Calculated properties

With DFT-LDA, we obtain for B8 MgTe (+0.5% biaxial strain parallel to (0001)) a calculated band gap of 0.61 eV. In experiments on unstrained MgTe (phase not stated), the band gap is 3.5 eV (approximate).

Calculations on Ga₃AlPAs₃ [Pmm2] (+1% biaxial strain parallel to (001)) with SevenNet-0 (machine-learned potential) yield a volume of 23.1 Å³/atom.

With r2SCAN meta-GGA, we obtain for TiTaNi₂Al₄ [Pmm2] a density of states within about 0.2 eV of the Fermi level of 0.650 states/eV per atom.

Calculations on Ta₄AlGe [I422] with r2SCAN meta-GGA yield a density of 13.53 g/cm³, a mean distance to the nearest neighbour of 2.646 Å, a lattice constant a of 6.283 Å, a lattice constant c of 5.120 Å and a mean distance from the Ge site to its 10 nearest neighbours of 2.663 Å.

With HSE06 hybrid DFT, we obtain for ZrRuSi2 [R-3m] a density of states within about 0.2 eV of the Fermi level of 0.318 states/eV per atom, a mean Fermi velocity of 4.809 10⁵ m/s, a shear modulus (Hill average) of 77.77 GPa, a Young's modulus (Hill average) of 204.3 GPa, an elastic constant C11 of 332.1 GPa and an elastic constant C12 of 186.3 GPa.

With HISS, we obtain for MgPb₂SnS₄ [P2/m] (under uniaxial strain of +2.4% in the [100] direction, other dimensions fixed) a calculated band gap of 0.37 eV.

With r2SCAN meta-GGA, we obtain for SrMgAsO₄F [C2/c] a volume of 13.0 Å³/atom.

With PET-OMAD-S (machine-learned potential), we obtain for chalcopyrite CuAlS₂ [I-42d] (+1.5% biaxial strain parallel to (110)) a volume of 18.4 Å³/atom. When unstrained CuAlS2 (I-42d) is measured, the volume is 18.38 Å³/atom (diffraction).

With HSE06 hybrid DFT, we obtain for Ti₂In [P6₃/mmc] (remark: without LO-TO splitting) a top optical phonon of 282 cm-1.

With GGA-PBEsol, we obtain for BiSe [Fm-3m] a density of states within about 0.2 eV of the Fermi level of 0.708 states/eV per atom and a mean Fermi velocity of 9.994 10⁵ m/s.

Calculations on Sr₂F₂ClBr [P4mm] (keeping the Ba₂F₂ClBr lattice) with r2SCAN meta-GGA (remark: doubtful: two programs disagree under PBEsol) yield a mean distance to the nearest neighbour of 2.807 Å and a mean distance from the Sr site to its 4 nearest neighbours of 2.576 Å.

With GGA-PBEsol, we obtain for CsNa₅H₄F₂ [Cmmm] (remark: doubtful: the cell and its end members may not have kept one structure) an energy of mixing from Cs3H2F and Na3H2F in the I4/mmm structure of 110.8 meV/atom.

Calculations on HfZrCo₂Cd [C2] with PET-OMat-S (machine-learned potential) yield a highest zone-centre vibration of the computed cell of 252.6 cm⁻¹.

With GGA-PBEsol, we obtain for LiZnP [F-43m] (remark: without LO-TO splitting) a top optical phonon of 379 cm-1. Experimentally, it has a highest zone-centre phonon of 363 cm⁻¹ (Raman scattering).

With GGA-PBEsol, we obtain for CdCN₂ [R-3m] an energy of formation of 0.05 eV/atom.

With r2SCAN meta-GGA, we obtain for rhombohedral BiFeO3 [R3c] (-3% biaxial strain in the (0001) plane) a lowest optical phonon at the zone centre (negative if imaginary) of 91.83 cm⁻¹.

With r2SCAN meta-GGA, we obtain for Ca3CdO4 [Pmmm] an energy of formation of -2.74 eV/atom.

With GGA-PBEsol, we obtain for Ba₂IrCu [Amm2] (remark: without LO-TO splitting) a top optical phonon of 222 cm-1.

With GGA-PBEsol, we obtain for SnZrBr6 [R-3] a bulk modulus of 18 GPa.

With GGA-PBEsol, we obtain for TiRh₃ [Pm-3m] (under uniaxial strain of +3% in the [111] direction, other dimensions fixed) a lowest optical phonon at the zone centre (negative if imaginary) of 150.1 cm⁻¹.

Calculations on elpasolite (K₂NaAlF₆) with r2SCAN meta-GGA (remark: doubtful) yield a hole mass (harmonic mean over directions) of 3.601 m_e.

Calculations on Cu₃BiS₂Te₂ [Cmm2] with PET-OMat-S (machine-learned potential) (remark: without LO-TO splitting) yield a top optical phonon of 313 cm-1.

With DFT-LDA, we obtain for YNi₃Al₄ [Im-3m] a density of states within about 0.4 eV of the Fermi level of 0.940 states/eV per atom and a highest zone-centre vibration of the computed cell of 444.3 cm⁻¹.

Calculations on Rb2MnPbS4 [I-42m] with DFT-LDA (remark: not the ground state; doubtful: it includes the strain energy of another functional's geometry) yield an energy of formation of -0.73 eV/atom.